r2SCAN meta-GGA run on Ca₃ScAu₄ (No. 123) finished: lattice parameter along the a axis = 3.526 angstrom, lattice parameter c = 14.42 angstrom, density = 8.827 g/cm3, average nearest-neighbor distance = 3.032 angstrom, shortest bond length from Au to its first coordination sphere = 2.910 angstrom, longest center-to-vertex distance in the Au coordination polyhedron = 3.201 angstrom
r2SCAN meta-GGA run on ZrSi₂ (zirconium disilicide) (No. 63), under biaxial strain of +2% in the (010) plane finished: lattice parameter along the a axis = 3.762 angstrom, length of lattice vector b = 14.65 angstrom, lattice parameter c = 3.738 angstrom, density = 4.752 g/cm3, average nearest-neighbor distance = 2.611 angstrom, shortest bond length from Si to its first coordination sphere = 2.419 angstrom; vs measured: ZrSi2 (Cmcm): a = 3.698, b = 14.761, c = 3.665 Å (X-ray powder diffraction, on the paper's own axes); unstrained ZrSi2 (orthorhombic, Cmcm): density = 4.88 g/cm³ (theoretical density)
r2SCAN meta-GGA run on Cu₄In₄Se₇S (No. 44) finished: lattice parameter along the a axis = 8.191 angstrom, length of lattice vector b = 8.203 angstrom, lattice parameter c = 11.50 angstrom, density = 5.582 g/cm3, average nearest-neighbor distance = 2.431 angstrom
HSE06 hybrid DFT run on GeSiCSn (No. 24), uniaxial strain ε = +2% along [010] finished: lattice parameter along the a axis = 5.135 angstrom, length of lattice vector b = 5.451 angstrom, lattice parameter c = 10.26 angstrom, density = 5.353 g/cm3, average nearest-neighbor distance = 2.137 angstrom, shortest bond length from C to its first coordination sphere = 1.932 angstrom